Task: estimate the TASK result for GeO [P4/nmm, #129].
Answer: threshold energy for strong absorption (10 per micrometer) 3.443 eV, reflectivity at 589 nm 19.32 %, 589 nm refractive index 2.568, extinction coefficient at 589 nm 0.000, 193 nm refractive index 2.462 and extinction coefficient at 193 nm 1.235
As measured, GeO (amorphous) has a refractive index of 1.78.

Task: estimate the PBEsol result for AgC₂N₃ [Pnma, #62] (at a pressure of 2 GPa).
Answer: harmonic average of the effective mass of holes over crystal directions 1.172 m₀

Q: What does rev-vdW-DF2 give for ScSeF [C2/m, #12]?
A: The E_form is -2.67 eV atom⁻¹.

Q: What does M06-SX give for Pb₃CdSe₄ [I4/mmm, #139] (at a pressure of 4 GPa)?
A: The calculated Eg^dir is 0.484 eV.

Task: estimate the Stillinger-Weber (force field) result for Hg6S5Se [P31m].
Answer: incompressibility 65 GPa

Q: What does rev-vdW-DF2 give for ordered In₀.₁₂₅Ga₀.₈₇₅Te₀.₂₅Se₀.₇₅ [P3m1, #156]?
A: The volume is 27.0 Å³ per atom.

Q: What does rVV10 give for Pu₄BiN₃ [Pm-3m, #221]?
A: The volume is 21.2 Å³ per atom.

Q: What does PBEsol give for ordered Cd₀.₁₂₅Zn₀.₈₇₅S₀.₇₅Se₀.₂₅ [P3m1, #156]?
A: The E_form is -0.73 eV atom⁻¹.

Q: What does WC give for NaKSe [Cmme, #67]?
A: The calculated energy gap is 1.15 eV.

Q: What does MACE-MPA-0 (machine-learned potential) give for ordered In₀.₂₅Ga₀.₅Al₀.₂₅Sb [I-4, #82]?
A: The lowest ω_opt(Γ) (< 0 if imaginary) is 55.97 cm^-1.

Q: What does mBEEF give for CuTi2Sb3 [P-4m2] (+1.8% shear strain between [100] and [001])?
A: The calculated energy gap is 0.00 eV.

Task: estimate the r2SCAN result for Sc₃O [P6₃22, #182].
Answer: volume 18.0 Å³ per atom

Q: What does r2SCAN give for NbMnIrAl [F-43m]?
A: The E_form is -0.55 eV atom⁻¹.

Task: estimate the PET-OMat-S (machine-learned potential) result for wurtzite BeO [P63mc].
Answer: volume 7.1 Å³ per atom
Measurements on BeO (P63mc) find a volume of 6.90 Å³/atom (diffraction).

Q: What does N12 give for PbCd₃S₃Se [R3m, #160] (at a pressure of 2 GPa)?
A: The volume is 26.9 Å³ per atom.

Task: estimate the LDA (VWN) result for GeS [F-43m] (remark: doubtful: it includes the strain energy of another functional's geometry).
Answer: energy difference ΔE vs. the rock salt (B1) structure 394.5 meV per atom

Task: estimate the LDA result for Ni₃Ag₃Ga₂ [Pmmm, #47] (remark: doubtful: it includes the strain energy of another functional's geometry).
Answer: E_form -0.08 eV atom⁻¹

Task: estimate the MACE-MPA-0 (machine-learned potential) result for Ni₁₂AlAgCu₂ [P-1, #2] (+1.5% equibiaxial strain in (010)).
Answer: volume 11.7 Å³ per atom

Q: What does HSE06 give for LiNbO3-type ZnSnO₃ (+1.2% uniaxial strain parallel to [1-100])?
A: The a-axis lattice constant is 5.316 Å, the cell parameter along the c axis is 13.99 Å, the volumetric mass density is 6.808 g/cm^3, the average distance from each atom to its closest neighbor is 2.013 Å, the min. Sn–1NN distance is 2.035 Å and the maximum first-shell bond length around tin is 2.110 Å.
Experimentally, unstrained ZnSnO3 (R3c) has a = 5.262, c = 14.003 Å (powder).

Task: estimate the r²SCAN50 result for Ca₃GeO [Imma, #74] (uniaxial strain ∥ [010]: +2.25%, transverse dimensions constant).
Answer: calculated Eg^dir 2.352 eV
When Ca3GeO (Imma) is measured, the optical gap is 0.8 eV (from a Tauc plot for a direct gap, at room temperature, by diffuse reflectance, on a pressed powder).

Task: estimate the PET-OMat-S (machine-learned potential) result for LiGe2 [R-3m] (remark: without LO-TO splitting).
Answer: highest-frequency Γ mode without LO–TO splitting 383 cm^-1

Q: What does HSE06 give for W₂Ru₃Ni [Cm, #8] (-1.2% equibiaxial strain in (100))?
A: The calculated energy gap is 0.00 eV.

Task: estimate the EAM (force field) result for FePd₂Ni₅ [I4/mmm, #139] (at a pressure of 6 GPa).
Answer: volume 11.7 Å³ per atom

Task: estimate the r2SCAN result for Pb₂CGe [R3m, #160] (-1.5% uniaxial strain parallel to [0001]).
Answer: DOS near EF (about ±0.2 eV) 0.208 states/eV per atom, average electron speed at the Fermi level 5.473 10⁵ m/s, strain energy 1.782 meV per atom and uniaxial normal stress (compression negative) -1.451 GPa